First-principles data

Al$_2$GaP$_3$ (P3m1), ε$_{biax}$ = -1.5% in the (11$\bar{2}$0) plane, all other strains zero
functional: GGA-PBEsol
directional harmonic mean hole mass ⟨1/m$_h$*⟩⁻¹: 0.298 m₀
energy difference ΔE with respect to the unstrained lattice: 6.330 meV per atom
average in-plane stress (tensile positive): -3.330 GPa

BaPSe$_3$ (P2$_1$/c)
functional: GLLB-SC
remark: doubtful
effective mass of electrons: 2.13 m₀

BaCaCr2O6 (P4/mmm), -1% biaxial strain in the (001) plane
functional: GGA-PBEsol
remark: not the ground state
ε$_{zz}$ (z normal to the (001) plane): 1.367 %

PtFe$_6$Mn (Cmmm)
functional: GGA-PBE
E$_{form}$: 0.00 eV per atom

Ti$_4$Se$_3$Te$_5$ (Pm), using the Mo$_4$Se$_3$Te$_5$ cell parameters
functional: r²SCAN+D3(BJ)
density of electronic states g(E) within roughly 0.4 eV on either side of the Fermi level: 0.441 states/eV per atom

Cd3SSeTe (P3m1, #156), +1.5% biaxial strain in the (0001) plane
functional: r²SCAN
energy difference ΔE with respect to the unstrained lattice: 2.943 meV per atom
average in-plane stress (tensile positive): 1.200 GPa

W2B (I4/mcm)
functional: r²SCAN
crystal density: 17.03 g/cm^3
mean nearest-neighbor separation: 2.384 Å
lattice parameter a: 5.566 Å
length of lattice vector c: 4.764 Å
mean distance between the tungsten site and the 15 closest atoms: 2.764 Å
observed: density = 17.14 g/cm³ (γ, tetragonal), a = 5.568, c = 4.744 Å (C16)

AlGaO$_3$ (R$\bar{3}$c), using the InAlO$_3$ cell parameters
functional: GGA-PBEsol
effective mass of electrons: 0.25 m₀

SnZrBa$_2$O$_6$ (P4/mmm)
functional: HSE06@PBE
theoretical lowest direct band-gap energy E$_{dir}$: 4.334 eV
observed: BaZr0.5Sn0.5O3 (alloy, Pm-3m): band gap = 4.2 eV (UV-vis diffuse reflectance at room temperature)

AsNbO$_4$ (Pnna)
functional: GGA-PBE
average volume per atom: 13.9 Å³ per atom

TaAlO$_4$ (Cmmm)
functional: LDA
theoretical electronic band gap: 1.81 eV

rhombohedral NbLiO$_3$ (R3c)
functional: GGA-PBEsol
crystal density: 4.667 g/cm^3
mean nearest-neighbor separation: 1.917 Å
lattice parameter a: 5.134 Å
length of lattice vector c: 13.83 Å
closest interatomic contact involving niobium: 1.884 Å
observed: density = 4.64 g/cm³ (298 K), a = 5.147, c = 13.856 Å (trigonal R3c, 298 K)